Computed values

We ran r2SCAN+U with independent particles and r2SCAN+U's gap, at long wavelengths on Cu<sub>2</sub>NiSiO<sub>5</sub> (space group C2/m) and found that its static birefringence Δn (IPA) is 0.089 and its n(0) (IPA) is 2.01.
We ran an independent-particle absorption spectrum (r2SCAN+rVV10, shifted to G0W0's gap) on Ba<sub>2</sub>ZnSb<sub>2</sub> (space group Ibam) and found that its static birefringence Δn (IPA) is 0.225, its difference in optical absorption threshold between polarizations is 0.17 eV, its n(0) (IPA) is 3.14, its high-frequency dielectric constant ε<sub>∞</sub> in the independent-particle approximation is 9.87 and its calculated optical absorption edge minus bandgap is 0.29 eV.
As measured, LaAlO3 (R-3c) has a refractive index of 2 (at 1240 nm, spectroscopic ellipsometry). When rhombohedral perovskite lanthanum aluminum oxide is calculated with r2SCAN with independent particles and HSE06's gap, at long wavelengths, the static birefringence Δn (IPA) is 0.016 and the n(0) (IPA) is 2.02.
We ran r2SCAN+U with independent particles and r2SCAN+U's gap, at long wavelengths on Cu3ZnV4O14 (space group P1) and found that its static birefringence Δn (IPA) is 0.227 and its n(0) (IPA) is 2.23.
We ran r2SCAN+rVV10 with independent particles and HSE06's gap, at long wavelengths on ilmenite-type zinc metatitanate and found that its static birefringence Δn (IPA) is 0.148 and its n(0) (IPA) is 2.20.
We ran r2SCAN with independent particles and HSE06's gap, at long wavelengths on YZr<sub>4</sub>O<sub>9</sub> (space group P1) and found that its static birefringence Δn (IPA) is 0.550 and its n(0) (IPA) is 2.51.
When CdZn4Se5 (space group I-4m2) is calculated with r2SCAN with independent particles and HSE06's gap, at long wavelengths, the static birefringence Δn (IPA) is 0.008 and the n(0) (IPA) is 2.47.
We ran r2SCAN+U with independent particles and r2SCAN+U's gap, at long wavelengths on TiV<sub>2</sub>O<sub>4</sub> (space group Fd-3m) and found that its static birefringence Δn (IPA) is 0.020 and its n(0) (IPA) is 2.67.